Computed values

According to PBE, Cu2H2OS in Pm (-1.6% biaxial strain in the (001) plane) has a volume per atom of 11.8 Å^3/atom.

At the LDA level, SnGeSb2Te5 in Cm (-1% biaxial strain in the (010) plane) shows a volume per atom of 30.3 Å^3/atom.

At the PET-OMat-S (machine-learned potential) level, ordered Cd₀.₂Hg₀.₈Te in I4̄m2 shows a volume per atom of 36.9 Å^3/atom.

In the lab, RbI (Fm-3m) shows a volume of 49.47 Å³/atom (diffraction). According to r²SCAN, B1 rubidium iodide has a volume per atom of 50.7 Å^3/atom.

According to PBE, Pb2ZnSeTe2 in I4mm has a volume per atom of 30.0 Å^3/atom.

According to PBE, PbCaHf₂O₆ in I4̄2m has a volume per atom of 13.7 Å^3/atom.

At the PET-MAD-S 1.6 (machine-learned potential) level, ordered Mg₀.₅Zn₀.₅O in Pc shows a volume per atom of 11.8 Å^3/atom.

At the PBE level, MgAg₂In in Fm3̄m shows a volume per atom of 19.5 Å^3/atom.

As measured, MnS (F-43m) has a volume of 21.95 Å³/atom (diffraction). According to PBEsol, MnS in P63/mmc has a volume per atom of 13.5 Å^3/atom.

Experiment gives LuTaO4 (P2/c) a volume of 11.92 Å³/atom (diffraction). At the r²SCAN level, LuTaO4 in Pmn21 shows a volume per atom of 21.1 Å^3/atom.

Measurements on HfO2 (P21/c) find a volume of 11.53 Å³/atom (diffraction). According to SevenNet-l3i5 (machine-learned potential), o-hafnium dioxide in Pca2₁ has a volume per atom of 11.3 Å^3/atom.

According to PET-OMat-S (machine-learned potential), SnSi₇C₄Ge₄ in P3m1 (biaxial ε_∥ = +0.8%, (0001) plane) has a volume per atom of 16.6 Å^3/atom.